Q: What does r2SCAN give for tetragonal BeCdP4SiSn (I-4)?
A: The calculated band gap is 1.07 eV.

Q: What does r2SCAN+D3(BJ) give for rhombohedral S3Sc2 (R-3) (at a pressure of 1 GPa)?
A: The lowest optical phonon at the zone centre (negative if imaginary) is 131.6 cm⁻¹, the mean electronic relative permittivity is 7.131, the long-wavelength refractive index (mean over directions) is 2.671 and the birefringence (extraordinary less ordinary index) is -0.119.

Task: estimate the PBEsol result for orthorhombic CdMgTe6Zn4 (Pmm2).
Answer: volume 29.8 Å³/atom

Task: estimate the HSE06 result for tetragonal Cd3SnTe4 (I-42m).
Answer: calculated smallest direct gap 2.031 eV

Q: What does MACE-MPA-0 (machine-learned potential) give for hexagonal Al4Ca3Sn2 (P-62m)?
A: The lowest optical phonon at the zone centre (negative if imaginary) is 88.68 cm⁻¹.

As measured, GaAl2N3 (alloy, P63mc) has a band gap of 4.87 eV (film, optical transmittance and reflectance).
Task: estimate the HSE06 result for GaAl2N3 (I-4m2) (at 3 GPa).
Answer: calculated smallest direct gap 4.699 eV

Task: estimate the PBEsol result for Sr4SSe3 (Pmmm) (remark: without LO-TO splitting).
Answer: highest zone-center phonon frequency 205 cm-1

Q: What does LDA give for BaPbLu4O8 (Amm2)?
A: The calculated smallest direct gap is 2.830 eV.

Q: What does vdW-DF3-opt1 give for orthorhombic Hf2SnZn2 (Cmmm)?
A: The volume is 18.0 Å³/atom.

Task: estimate the r2SCAN0 result for monoclinic HgMoO4 (C2/c) (uniaxially strained by +2.4% along [100], zero transverse strain).
Answer: calculated smallest direct gap 4.683 eV

Q: What does PBEsol give for orthorhombic Al3Cu2NiY2Zr (Amm2) (remark: without LO-TO splitting)?
A: The highest zone-center phonon frequency is 311 cm-1.

Q: What does CHGNet 0.3.0 (machine-learned potential) give for tetragonal ordered CdS0.5Se0.5 (I41/amd) (biaxial ε∥ = -0.75%, (001) plane) (remark: without LO-TO splitting)?
A: The highest zone-center phonon frequency is 146 cm-1.

In the lab, unstrained TaNO (P21/c) shows a smallest direct gap of 2.67 eV (powder, optical).
Task: estimate the HSE06 result for β-TaNO (P21/c) (-1% biaxial strain in the (001) plane).
Answer: calculated smallest direct gap 3.380 eV

Q: What does HISS give for orthorhombic ordered GeS0.25Se0.5Te0.25 (Cmmm) (remark: doubtful: the gap is so narrow that the bands may be inverted)?
A: The mean electron effective mass is 0.10 m_e.

Q: What does PBEsol give for rhombohedral AuO2Y (R-3m)?
A: The lattice constant a is 3.535 Å and the density is 8.161 g/cm³.

Q: What does optPBE-vdW give for tetragonal Cu2Se2Sr (I4/mmm)?
A: The lowest optical phonon at the zone centre (negative if imaginary) is 64.81 cm⁻¹.